HISS run on Mn₆InGaC₂ (space group Fm3̄m, No. 225), +2% strain applied along the [001] axis finished: near-Fermi-level density of states (DOS, window half-width ≈ 0.2 eV) = 0.123 states/eV per atom, spin polarization near the Fermi level = 75.26 %, maximum spin magnetic moment on a single atom = 4.048 μ_B, E_strained − E_unstrained = 3.459 meV per atom, tension-positive uniaxial stress = 3.552 GPa
r2SCAN+D3(BJ) run on H₂AlI₅ (space group P1, No. 1) finished: conduction-band effective mass = 1.19 m₀
HISS run on Ni₃In₂Sn (space group P6/mmm, No. 191) finished: frequency of the lowest Γ-point optical mode (negative values denote imaginary frequencies) = 87.02 cm⁻¹
DFT (LDA) run on MgLaNi₂P₂ (space group P3̄m1, No. 164) finished: atomic volume = 15.2 Å³ per atom
rVV10 run on TiSnTaSe₆ (space group P3m1, No. 156), under biaxial strain of -2% in the (101̄0) plane (remark: without LO-TO splitting) finished: highest Γ-point phonon frequency = 275 cm⁻¹
DFT-PBEsol run on W2SiGe (space group Cmmm) finished: frequency of the lowest Γ-point optical mode (negative values denote imaginary frequencies) = -145.0 cm⁻¹
DFT (LDA) run on PtSnO (space group P3m1) (remark: doubtful: the cell is unstable against strain in DFT) finished: elastic stiffness constant C11 = 153.6 GPa, elastic stiffness constant C12 = 133.1 GPa, elastic stiffness constant C13 = 81.35 GPa, elastic stiffness constant C33 = 123.4 GPa, elastic stiffness constant C44 = -61.12 GPa
PBEsol+DMFT run on ZrMoP (space group P-62m) finished: largest long-lived d-shell local moment in the paramagnetic state = 0.042 μ_B, largest instantaneous d-shell magnetic moment = 1.714 μ_B, mass enhancement factor = 1.086
DFT (r2SCAN) run on SrTiP2O8 (space group P-3) (remark: doubtful) finished: conduction-band effective mass = 3.78 m₀
hybrid DFT (HSE06) run on Sr6Bi3IBr2 (space group C2/m), +3% biaxial strain in the (001) plane (remark: without LO-TO splitting) finished: highest Γ-point phonon frequency = 127 cm⁻¹
vdW-DF3-opt1 run on rock-salt magnesium telluride, under biaxial strain of +4.5% in the (111) plane finished: atomic volume = 27.6 Å³ per atom; vs expt.: unstrained MgTe (P63mc): volume 32.42 Å³/atom (diffraction)
GAM run on Ga₆N₅As (space group P31m, No. 157) finished: direction-averaged hole mass m_h (harmonic mean) = 0.305 m₀
DFT-PBEsol run on ScZrO (space group P4/nmm, No. 129) finished: near-Fermi-level density of states (DOS, window half-width ≈ 0.2 eV) = 0.651 states/eV per atom, Hill-averaged shear modulus G_H = 71.03 GPa, Young's modulus E in the Hill approximation = 181.7 GPa, elastic stiffness constant C11 = 246.2 GPa, elastic stiffness constant C12 = 86.23 GPa, elastic stiffness constant C13 = 95.85 GPa
DFT (LDA) run on Cr₂Ru₃Ir₃ (space group Fmmm, No. 69) (remark: doubtful: it includes the strain energy of another functional's geometry) finished: formation energy from the elements = -0.04 eV/atom
TASK run on CaBeSbH (space group P3m1, No. 156) finished: direction-averaged hole mass m_h (harmonic mean) = 0.278 m₀
PET-OMat-S (machine-learned potential) run on NiPt₂Au₉ (space group C2/m, No. 12) finished: Hill-averaged shear modulus G_H = 18.29 GPa, Young's modulus E in the Hill approximation = 52.77 GPa, Γ-point frequency of the computational cell's topmost phonon branch = 169.7 cm⁻¹, mixing energy relative to PtAu₃ and NiAu₃ in the R3̄m structure = -0.385 meV per atom, Poisson's ratio ν_H in the Hill approximation = 0.443, longitudinal sound velocity v_l (polycrystalline) = 3.131 km s⁻¹
vdW-DF2 run on K₂NaLiZn₂Se₄ (space group C222, No. 21) finished: atomic volume = 26.6 Å³ per atom
DFT (r2SCAN) run on In₂Sb₂S₃Se₃ (space group R3m, No. 160) finished: calculated E_g = 1.07 eV
DFT (LDA) run on PdCu4Sb (space group F-43m), at 4 GPa finished: near-Fermi-level density of states (DOS, window half-width ≈ 0.2 eV) = 0.372 states/eV per atom
DFT (r2SCAN) run on Sc₄NiCu₃ (space group P4/mmm, No. 123) finished: near-Fermi-level density of states (DOS, window half-width ≈ 0.2 eV) = 0.690 states/eV per atom
hybrid DFT (HSE06) run on Cu₂CdGeS₂Te₂ (space group C2, No. 5) finished: mean nearest-neighbour (NN) distance of copper for a coordination number of 2 = 2.326 Å
HSE06+D3(BJ) run on VSSe (space group P3m1, No. 156), constrained to the HfSSe lattice finished: near-Fermi-level density of states (DOS, window half-width ≈ 0.4 eV) = 0.274 states/eV per atom, spin polarization near the Fermi level = 53.26 %, maximum spin magnetic moment on a single atom = 1.508 μ_B
DFT-PBEsol run on NiCuP₂ (space group P3̄m1, No. 164) finished: bulk modulus K = 151 GPa
DFT (r2SCAN) run on MgBe2Zn2Te5 (space group R3m) finished: mass density = 4.960 g cm⁻³, average nearest-neighbor distance = 2.554 Å, lattice constant a = 4.231 Å, lattice parameter c = 52.55 Å, mean distance between the Te site and its first-shell neighbors = 2.588 Å
MACE-MPA-0 (machine-learned potential) run on Ca₄Zr₃PbO₁₂ (space group Im3̄m, No. 229) finished: formation energy from the elements = -2.82 eV/atom
DFT (r2SCAN) run on Co2Zn2Ge (space group P-3m1), -2.4% uniaxial strain along [11-20] (remark: without LO-TO splitting) finished: highest Γ-point phonon frequency = 308 cm⁻¹
HSE12s run on ZrTi₂Se₆ (space group R3̄, No. 148), under biaxial strain of +4.5% in the (0001) plane finished: calculated direct gap E_g,dir = 0.883 eV
PET-OMat-S (machine-learned potential) run on Ge₅S₂Se₂Te (space group R3m, No. 160) finished: frequency of the lowest Γ-point optical mode (negative values denote imaginary frequencies) = 36.29 cm⁻¹
SCAN run on Sc₄Au₆LiCu (space group I4mm, No. 107) finished: near-Fermi-level density of states (DOS, window half-width ≈ 0.4 eV) = 0.334 states/eV per atom
r2SCAN+rVV10+SOC run on VMo₂TaS₈ (space group Pmm2, No. 25), sheared by +1.5% between the [010] and [100] axes finished: near-Fermi-level density of states (DOS, window half-width ≈ 0.4 eV) = 0.463 states/eV per atom
PET-OMat-S (machine-learned potential) run on Ga₄TeS₃Se₂ (space group Cm, No. 8) finished: Hill-averaged shear modulus G_H = 15.79 GPa, Young's modulus E in the Hill approximation = 38.95 GPa, Γ-point frequency of the computational cell's topmost phonon branch = 342.7 cm⁻¹, Poisson's ratio ν_H in the Hill approximation = 0.234, longitudinal sound velocity v_l (polycrystalline) = 3.417 km s⁻¹, transverse acoustic velocity v_T in polycrystalline form = 2.015 km s⁻¹
hybrid DFT (HSE06) run on CrVCoSi (space group F4̄3m, No. 216) (remark: doubtful) finished: calculated E_g = 1.02 eV